DFT results

Bi2CoLa4 [No. 65]
functional: SevenNet-l3i5 (machine-learned potential)
remark: doubtful: it relaxed to a cell whose proportions differ from the given one's by over 8%
cell volume per atom: 31.5 A^3/atom

In3Ni2 [No. 164]
functional: DFT-r2SCAN
cell volume per atom: 17.6 A^3/atom
observed: volume = 17.65 Å³/atom (diffraction)